Computed values

At the PBEsol level, cubic potassium hexafluorosilicate (Fm-3m, cubic) shows an electron effective mass m* of 0.57 m0.

According to PBEsol, cubic Ca1 O6 Sb1 Ta1 (F-43m, cubic) has a formation energy per atom of -2.4 eV per atom.

At the PET-MAD-S 1.6 (machine-learned potential) level, rhombohedral Al1 N2 Y1 (R-3m, rhombohedral) shows an isotropic shear modulus μ (Hill approximation) of 106.2 GPa, an E_VRH of 267.9 GPa, a C11 of 342.3 GPa, a C12 of 124.2 GPa, a C13 of 80.85 GPa and a C33 of 426.7 GPa.

According to PBEsol, orthorhombic Al1 As1 Ir1 Pt1 (Pmn2_1, orthorhombic) (remark: doubtful: it includes the strain energy of another functional's geometry) has a formation energy per atom of -0.5 eV per atom.

According to SevenNet-l3i5 (machine-learned potential), monoclinic N2 O1 Si1 Ti1 (Cc, monoclinic) has a V/N of 14 Å³/atom.

According to LDA, rhombohedral Ga1 O3 Sc1 (R32, rhombohedral) (remark: doubtful) has a hole conductivity effective mass (directional harmonic mean) of 1.387 m0.

In the lab, YbSe (Fm-3m) shows a band gap of 1.45 eV (upper end of a quoted experimental range). According to HSE06, NaCl-type ytterbium monoselenide (remark: 4f levels left out) has a theoretical band gap Eg of 2.6 eV.

At the PBE+D3(BJ) level, trigonal As2 Ga3 P1 (P3m1, trigonal) (+1% biaxial strain in the (0001) plane) shows a theoretical band gap Eg of 0.4 eV.